Simulation summary

(-111)-oriented Al4Zn7Cu6Se8S8 surface in P1; DFT-r2SCAN; γ_surf 0.51 J/m²
ScMgBi2 in P-3m1; r2SCAN+rVV10; atomic volume 27.3 Å^3/atom
Cu2PbO2 in C2/c; DFT-r2SCAN; ρ_calc 8.09 g/cc; E_hull (compound itself excluded from the hull) 13 meV/atom; cohesive energy (E_coh) 4.03 eV atom⁻¹
AlBeMgCuS4 in Pc; r2SCANh; net spin moment 0.00 μB/atom
(01-12)-oriented BiY2RbTe2 surface in P-3m1; r2SCAN+rVV10; ionization potential (IP) 4.07 eV
LiTaO3 in Pnma; DFT-HSE06; theoretical E_gap 4.16 eV [experimental value: LiTaO3 (R3c): band gap 4.71 eV (UV absorption edge)]
(110)-oriented theta-copper dialuminide surface; DFT-PBEsol; γ_surf 1.27 J/m²
zinc orthoperiodate in Pn-3; an optimally tuned hybrid (PBE-based, with a spin-orbit correction); theoretical direct–fundamental bandgap difference (optimally tuned hybrid functional) 0.00 eV
(100)-oriented AlNiLa4 surface in F-43m; DFT-r2SCAN; γ_surf 0.90 J/m²
YSiO3F in P-62c; DFT-r2SCAN; shear modulus G 53 GPa; elastic modulus 142 GPa
Y2Zr3N6 in C2/m, neutral N vacancy, N-rich; DFT-r2SCAN; formation enthalpy 2.93 eV
Sn2PdCdO6 in Cmmm; DFT-HSE06; theoretical minimum direct band gap 2.34 eV
RuSn11Li8Br32 in P1; HSEsol; theoretical E_g (with SOC) 2.59 eV; ρ_calc 4.37 g/cc; E_hull (compound itself excluded from the hull) 45 meV/atom
Pt6Rh29Ta5 in P-6m2; DFT-PBEsol; formation energy per atom -0.30 eV atom⁻¹
indium orthoarsenate in Cmcm; DFT-r2SCAN; theoretical E_gap 2.27 eV
CuLa6Cs5Se12 in P321; DFT-HSE06; theoretical E_gap 2.65 eV